PBE0 run on MgCoO2 (Pmn21), (100) surface, 6.6 Å film (remark: not the ground state) finished: calculated electronic band gap = 3.74 eV
DFT-PBEsol run on RbNaF2 (P4/mmm), (110) surface, 5.3 Å film finished: calculated electronic band gap = 4.50 eV
DFT-HSE06 run on rutile GeO2(100) (P42/mnm), 11.2 Å slab finished: calculated electronic band gap = 3.55 eV [experiment: bulk GeO2 (rutile, P42/mnm): band gap = 4.68 eV (10 K, optical absorption)]
DFT-r2SCAN run on BaCd2P2 (P-3m1), (11-20) surface, 4.5 Å film finished: calculated electronic band gap = 1.38 eV [experiment: bulk BaCd2P2 (P-3m1): band gap = 1.46 eV (powder, photoluminescence)]
PBEsol+U run on NaLaTi2O6 (I-42m) finished: calculated electronic band gap = 2.42 eV
HSE06@PBE run on Li2GaAlO4 (C2/m) finished: calculated electronic band gap = 6.58 eV
r²SCAN+rVV10 run on ThAl2(11-20) (P6/mmm), 6.6 Å slab finished: calculated electronic band gap = 0.00 eV
DFT-PBE run on monoclinic Ga2S3 (Cc) finished: calculated electronic band gap = 1.68 eV [experiment: band gap = 3.4 eV]
DFT-PBEsol run on Fe2RuPb (Fm-3m), (110) surface, 4.3 Å film finished: calculated electronic band gap = 0.00 eV
WC run on ferrite (Fe), (111) surface, 9.0 Å slab finished: calculated electronic band gap = 0.00 eV [experiment: bulk Fe (Im-3m): band gap = 0 eV (a metal, no gap)]
DFT-HSE06 run on vacancy-ordered double perovskite Cs2PtCl6 (Fm-3m) finished: calculated electronic band gap = 3.44 eV [experiment: optical gap = 2.16 eV (powder)]
DFT-r2SCAN run on TaPtS3Se (Pm) finished: calculated electronic band gap = 0.00 eV
DFT-r2SCAN run on D0a TaNi3(001), 13.5 Å slab finished: calculated electronic band gap = 0.00 eV
DFT-PBEsol run on CoCuAl2(110) (P4/mmm), 8.0 Å slab finished: calculated electronic band gap = 0.00 eV
DFT-PBE run on TiAlAs (Fdd2) finished: calculated electronic band gap = 0.00 eV
PBEsol+SOC run on Ca2BrCl3 (Pm) finished: calculated electronic band gap = 4.76 eV
DFT-HSE06 run on naquite (FeSi) finished: calculated electronic band gap = 1.51 eV [experiment: band gap = 0.06 eV (B20 cubic chiral, single crystal, electrical resistivity)]
DFT (LDA) run on TiW (P21/m) finished: calculated electronic band gap = 0.00 eV
GW (G0W0 from PBE) run on HYO2 (Pmn21) finished: calculated electronic band gap = 6.51 eV
DFT-HSE06 run on rutile TiO2(100), 4.6 Å slab finished: calculated electronic band gap = 4.85 eV [experiment: bulk TiO2 (rutile, P42/mnm): band gap = 3.05 eV (crystalline)]
DFT-PBE run on CdHgZnTe3, (010) thin film, approximately 9 Å in thickness, {100}-oriented in the parent tetragonal frame, selenium in place of the outermost tellurium finished: calculated electronic band gap = 0.82 eV
HSE06@PBE run on Zn2STe (R3m), (11-20) surface, 6.2 Å film finished: calculated electronic band gap = 2.72 eV [experiment: bulk ZnS0.5Te0.5 (alloy): band gap = 2.36 eV]
DFT-PBEsol run on FeCoB2(100) (Pmn21), 6.0 Å slab finished: calculated electronic band gap = 0.00 eV
DFT (LDA) run on ScN, (001) thin film, ~9 Å thick, outermost Sc replaced by In finished: calculated electronic band gap = 0.30 eV